| Crystal | Symmetry | Case | measured | Method | Result |
|---|---|---|---|---|---|
| trigonal Rh3Zn2Sb | P-3m1 | [11-20] axis strained uniaxially by -1.6% | - | r²SCAN | lattice constant a 4.387 Å; lattice constant c 5.335 Å; density 10.68 g/cm³; mean distance to the nearest neighbour 2.595 Å; shortest distance from Sb to its first shell of neighbours 2.646 Å; longest distance from Sb to its first shell of neighbours 2.667 Å |
| triclinic TeSe3O | P1 | (001) in-plane biaxial strain of +3% | - | GGA-PBEsol | lattice constant a 4.182 Å; lattice constant b 6.425 Å; lattice constant c 9.650 Å; density 5.045 g/cm³; mean distance to the nearest neighbour 2.229 Å; shortest distance from Se to its first shell of neighbours 2.327 Å |
| dreyerite (BiVO4) | - | [001] axis strained uniaxially by +1.5% | unstrained BiVO4 (dreyerite, I41/amd): density = 6.25 g/cm³ (X-ray); unstrained BiVO4 (I41/amd): a = 7.303, c = 6.584 Å (diffraction) | HSE | lattice constant a 7.272 Å; lattice constant c 6.516 Å; density 6.245 g/cm³; mean distance to the nearest neighbour 1.820 Å; shortest distance from V to its first shell of neighbours 1.707 Å; longest distance from V to its first shell of neighbours 1.707 Å |
| NiCo6Ge | P-6m2 | -0.75% biaxial strain in the (0001) plane | - | GGA-PBEsol | lattice constant a 4.922 Å; lattice constant c 4.032 Å; density 9.518 g/cm³; mean distance to the nearest neighbour 2.446 Å; shortest distance from Co to its first shell of neighbours 2.434 Å; longest distance from Co to its first shell of neighbours 2.489 Å |
| NbPdSi | Pnma | - | a = 6.43, b = 3.767, c = 7.444 Å (Guinier powder X-ray diffraction, on the paper's own axes) | r²SCAN | lattice constant a 6.464 Å; lattice constant b 3.752 Å; lattice constant c 7.451 Å; density 8.358 g/cm³; mean distance to the nearest neighbour 2.509 Å; shortest distance from Pd to its first shell of neighbours 2.418 Å |
| cubic Gd4NiIn6Ga6 | Im-3m | - | - | PBE+U | lattice constant a 9.064 Å |
| orthorhombic LaNi2Ge | Cmcm | (001) in-plane biaxial strain of +0.8% | - | r²SCAN | lattice constant a 4.114 Å; lattice constant b 17.49 Å; lattice constant c 4.007 Å; density 7.578 g/cm³; mean distance to the nearest neighbour 2.556 Å; shortest distance from Ge to its first shell of neighbours 2.369 Å |
| monoclinic Rb3RhClF5 | Cm | - | - | HSE | lattice constant a 11.30 Å; lattice constant b 6.435 Å; lattice constant c 7.047 Å; density 3.223 g/cm³; mean distance to the nearest neighbour 2.252 Å; β of the conventional cell 100.0 ° |
| monoclinic Sc6SnGeS4 | C2/m | [010] axis strained uniaxially by +2% | - | r²SCAN | lattice constant a 20.02 Å; lattice constant b 3.805 Å; lattice constant c 6.537 Å; density 4.160 g/cm³; mean distance to the nearest neighbour 2.648 Å; shortest distance from Ge to its first shell of neighbours 2.715 Å |
| tetragonal TiRu5Al4 | P4/mmm | at p = 5 GPa | - | r²SCAN | lattice constant a 2.988 Å; lattice constant c 14.83 Å; density 8.291 g/cm³; mean distance to the nearest neighbour 2.577 Å; shortest distance from Ti to its first shell of neighbours 2.601 Å; longest distance from Ti to its first shell of neighbours 2.601 Å |
| monoclinic TiVSn2S8 | P2/m | - | - | r2SCAN+D3(BJ) | lattice constant a 5.711 Å; lattice constant b 7.019 Å; lattice constant c 6.229 Å; density 3.942 g/cm³; mean distance to the nearest neighbour 2.440 Å; β of the conventional cell 90.71 ° |
| tetragonal Cu2ZnO4 | I41/a | (001) in-plane biaxial strain of +2.4% | - | r²SCAN | lattice constant a 5.476 Å; lattice constant c 9.266 Å; density 6.130 g/cm³; mean distance to the nearest neighbour 1.893 Å; shortest distance from Cu to its first shell of neighbours 1.836 Å; longest distance from Cu to its first shell of neighbours 1.841 Å |
| In2Ga2Se3Te3 | P2/m | - | - | r2SCAN+D3(BJ) | lattice constant a 6.885 Å; lattice constant b 4.004 Å; lattice constant c 9.744 Å; density 6.114 g/cm³; mean distance to the nearest neighbour 2.637 Å; β of the conventional cell 90.98 ° |
| InAl4P4Sb | R3m | - | - | HSE | lattice constant a 4.023 Å; lattice constant c 49.36 Å; density 3.373 g/cm³; mean distance to the nearest neighbour 2.399 Å; shortest distance from Sb to its first shell of neighbours 2.562 Å; longest distance from Sb to its first shell of neighbours 2.796 Å |
| orthorhombic V5Ge | Cmmm | - | - | r²SCAN | lattice constant a 4.135 Å; lattice constant b 12.32 Å; lattice constant c 3.146 Å; density 6.784 g/cm³; mean distance to the nearest neighbour 2.560 Å; shortest distance from V to its first shell of neighbours 2.530 Å |
| orthorhombic Er6CrCoGa | Immm | - | - | GGA-PBE | lattice constant a 9.379 Å; lattice constant b 9.522 Å; lattice constant c 9.691 Å |